{"compound": "Ta6AsP5", "space_group": "P-62m", "system": "+1% uniaxial strain along [0001]", "method": "PET-OMat-S (machine-learned potential)", "strain energy [meV per atom]": 1.138, "σ (uniaxial, tension positive) [GPa]": 2.294}
{"compound": "Mn2Fe3", "space_group": "Fmmm", "system": "-1.2% uniaxial strain along [010]", "method": "PBEsol", "longest Mn–X distance (X = first-shell neighbor) [Å]": 2.429, "avg. transverse strain εT [%]": 0.393}
{"compound": "ZrPN3", "space_group": "Amm2", "system": "on the lattice of TiPN3", "method": "r²SCAN", "computed minimum vertical band gap [eV]": 1.367}
{"compound": "CaMg2Sb2", "space_group": "#164", "expt.": "volume = 28.51 Å³/atom (diffraction)", "method": "LDA", "cell volume per atom [Å³ per atom]": 27.1}